Calculations on Fe₂BaSi₂N (I4/mmm) with r2SCAN meta-GGA yield a calculated electronic band gap of 0.0 eV.
Calculations on Cu₃PSe₄ (P4̄3m) (biaxially strained by +1% in the (001) plane, cell otherwise fixed) with HSE06 hybrid DFT (remark: doubtful) yield a calculated electronic band gap of 0.3 eV. Experiment gives unstrained Cu3PSe4 (Pmn21) a band gap of 1.35 eV (optical band gap).
With PBE0, we obtain for SnCd₂Rb₂Te₄ (C2/m) a calculated electronic band gap of 2.2 eV.
With vdW-DF-cx, we obtain for Al₄Cu₄Mo₃V (I4mm) a calculated electronic band gap of 0.0 eV.